Mg4CuO5 in R-3m
functional: r2SCAN meta-GGA
total magnetic moment per atom: 0.1 μB/atom

O<sub>6</sub>Pb<sub>2</sub>SnTi in Pmm2, orthorhombic, -1.5% biaxial strain in the (001) plane
functional: GGA-PBE
calculated smallest direct gap: 2.173 eV

TaNbV2O10 in Pm
functional: GGA-PBE
E<sub>f</sub>: -2.5 eV/atom

β-Sn in I4<sub>1</sub>/amd, tetragonal, +2% biaxial strain in the (001) plane
functional: GGA-PBE
remark: doubtful
E<sub>strain</sub>: 6.383 meV atom⁻¹

CsCl-type BrTl in Pm-3m, cubic
functional: GGA-PBEsol
atomic volume: 30 Å³/atom
experiment: volume 31.52 Å³/atom (diffraction)

GaAlAsSb in R3m
functional: SevenNet-l3i5 (machine-learned potential)
atomic volume: 26 Å³/atom

InAlO3 in P63/mmc, at 3 GPa
functional: PBE+D3
hole effective mass m<sub>h</sub>* harmonically averaged over directions: 1.432 m0

cubic O<sub>3</sub>SnSr, at 7.5 GPa
functional: GGA-PBEsol
remark: doubtful
hole effective mass m<sub>h</sub>* harmonically averaged over directions: 0.965 m0

AlAs<sub>2</sub>Ga<sub>2</sub>P in I-4m2, tetragonal
functional: PBEsol+D3(BJ)
hole effective mass m<sub>h</sub>* harmonically averaged over directions: 0.181 m0

MoS<sub>4</sub>Sn in Cmmm, orthorhombic, at 3 GPa
functional: SevenNet-0 (machine-learned potential)
atomic volume: 21 Å³/atom

PbPdRuZn in P4mm, tetragonal, +0.8% biaxial strain in the (001) plane
functional: PET-MAD-S 1.6 (machine-learned potential)
E<sub>strain</sub>: 1.389 meV atom⁻¹
avg. in-plane stress (+ = tension): 1.720 GPa

HfMoSi<sub>2</sub> in Pmm2, orthorhombic
functional: DFT-LDA
E<sub>f</sub>: -0.4 eV/atom

Nd2Hf2O7 in Fd-3m
functional: r²SCAN+D3(BJ)
maximum local spin moment: 2.894 μ_B
experiment: ordered moment 0.62 μB (pyrochlore, powder, for Nd, 0.1 K, neutron diffraction)

O<sub>2</sub>Ti in C2/m, monoclinic, on the lattice of ZrO2
functional: GGA-PBE
remark: doubtful: a control may not isolate what it is meant to, or may not be quite as described
hole effective mass m<sub>h</sub>* harmonically averaged over directions: 2.638 m0
experiment: unstrained O2Ti (anatase, I41/amd): hole mass 0.8 m_e

Ca<sub>2</sub>CrO<sub>6</sub>Ti in P4/mmm, tetragonal
functional: r2SCAN meta-GGA
total magnetic moment per atom: 0.2 μB/atom

CN<sub>4</sub>Nb<sub>5</sub> in R-3m, rhombohedral
functional: DFT-LDA
mean density of states in a window of roughly ±0.2 eV centred on E<sub>F</sub>: 0.425 states/eV per atom